According to PET-OMat-S (machine-learned potential), trigonal Al1 As1 B3 N3 (No. 156) (remark: doubtful: it includes the strain energy of another functional's geometry) has a formation energy per atom of -0.72 eV/atom. According to PBEsol, a nanosheet of Br1 Ge2 I1 P2 Sn2 (ε_biax = -0.75% in plane) has a ⟨dNN⟩ of 2.602 Å, a thickness t measured between outermost atomic centres of 9.201 Å, a minimum distance from P to its nearest neighbors of 2.386 Å and a maximum first-shell bond length around phosphorus of 2.701 Å. At the HSE06@PBE level, monoclinic Mg1 O4 Si1 Zn1 (No. 12) (uniaxial strain ε = -2% along [010]) shows a calculated Eg (direct) of 5.367 eV. At the PBEsol level, RuAl2 (Fddd) (+2% uniaxial strain along [100]) shows an elastic strain energy of 4.967 meV/atom and a uniaxial normal stress (compression negative) of 5.910 GPa. At the SevenNet-0+D3(BJ) (machine-learned potential) level, wurtzite GaP (P63mc) (-0.5% uniaxial strain along [11-20]) shows an elastic strain energy of 0.125 meV/atom and a uniaxial normal stress (compression negative) of -0.406 GPa. According to RPBE, orthorhombic Co2 Ni1 Si6 (No. 71) has a DOS near EF (about ±0.2 eV) of 0.207 states/eV per atom. At the PBEsol level, trigonal Cs2 I9 Pb3 Rb1 (No. 164) (remark: doubtful: it includes the strain energy of another functional's geometry) shows a formation energy per atom of -1.13 eV/atom. According to LDA, δ-molybdenum monocarbide has a mass density of 8.916 g/cm^3, a ⟨dNN⟩ of 2.158 Å, a lattice parameter a of 4.316 Å and a mean distance d_avg of the 6 nearest atoms from the Mo site of 2.158 Å. In the lab, MoC (Fm-3m) shows a density of 9.15 g/cm³ (fcc) and a = 4.28 Å (α, cubic). According to PBEsol, CdAl2S4 (Fd-3m) (on the lattice of ZnAl2S4) has a bulk modulus K of 124 GPa. In the lab, CdAl2S4 (defect chalcopyrite, I-4) shows a bulk modulus of 44.6 GPa (second-order Birch-Murnaghan fit, high-pressure X-ray diffraction). According to PBEsol, hexagonal Ga1 Mg1 Y1 (No. 189) (remark: doubtful) has a DOS near EF (about ±0.2 eV) of 0.202 states/eV per atom. At the EAM (force field) level, tetragonal Co3 Cu2 Ni3 (No. 115) shows a G_VRH of 72.03 GPa, a modulus of elasticity (Hill average) of 189.0 GPa, a C11 of 219.6 GPa, a C12 of 141.8 GPa, a C13 of 141.4 GPa and a C33 of 218.9 GPa. According to PBEsol, orthorhombic Li2 Na1 O2 Rb1 (No. 31) (uniaxial strain ε = -1.2% along [001]) has a directionally averaged hole effective mass (harmonic mean) of 1.789 m₀, an elastic strain energy of 0.335 meV/atom and a uniaxial normal stress (compression negative) of -0.333 GPa. At the WC level, B2NAs (P-4m2) shows an average volume per atom of 9.6 Å^3/atom. At the PBEsol level, In6P3As2Sb (P-4m2) shows an average volume per atom of 27.8 Å^3/atom. At the EDIP (force field) level, wurtzite carborundum (+1.5% (0001) biaxial strain) shows a lowest Γ-point phonon frequency excluding acoustic modes (imaginary reported as negative) of 297.8 cm-1. At the PBEsol level, orthorhombic Ge2 Pb1 Sn1 (No. 25) (-1.6% (100) biaxial strain) shows a maximum first-shell bond length around lead of 2.845 Å and an out-of-plane strain ε⊥ for the (100) orientation of 1.662 %. At the MACE-MPA-0 (machine-learned potential) level, trigonal LISe (LiInSe2) (No. 156) shows a C44 of 8.96 GPa, a νH of 0.320, a longitudinal sound velocity vl (polycrystalline) of 3.250 km/s, a transverse elastic wave velocity in the polycrystal of 1.672 km/s and a Debye temperature from elastic constants of 185.4 K. Experiment gives LiInSe2 (Pna21) a Debye temperature of 265 K (calorimetric, adiabatic microcalorimetry from 2 K). At the PBE level, CeFeSi (P4/nmm) shows a largest local spin magnetic moment μ_spin of 0.000 Bohr magnetons. According to PBEsol, a nanosheet of nickel dichloride (NiCl2) (remark: without LO-TO splitting) has a highest phonon wavenumber at q = 0 (without LO–TO splitting) of 268 cm-1. At the vdW-DF-cx level, rhombohedral Sb2 Se2 Te1 (No. 160) (remark: doubtful: it includes the strain energy of another functional's geometry) shows a formation energy per atom of -0.24 eV/atom. At the PBEsol level, CuMnO2 (P-1) (+4.5% biaxial strain in the (001) plane) shows an average volume per atom of 11.9 Å^3/atom. As measured, unstrained CuMnO2 (C2/m) has a volume of 11.38 Å³/atom (diffraction). At the r2SCAN+rVV10 level, trigonal Cu1 Pt1 Sn2 (No. 164) shows a DOS near EF (about ±0.2 eV) of 0.310 states/eV per atom and an avg. Fermi velocity vF of 10.56 10⁵ m/s. At the PBEsol level, orthorhombic Hg1 Te4 Zn3 (No. 38) (uniaxial strain ε = -3% along [010]) shows a maximum first-shell bond length around mercury of 2.765 Å and an avg. transverse strain εT of 0.905 %. At the PBEsol level, orthorhombic titanium orthosilicate (TiSiO4) (No. 65) (uniaxial strain ε = +3% along [001]) (remark: without LO-TO splitting) shows a highest phonon wavenumber at q = 0 (without LO–TO splitting) of 842 cm-1.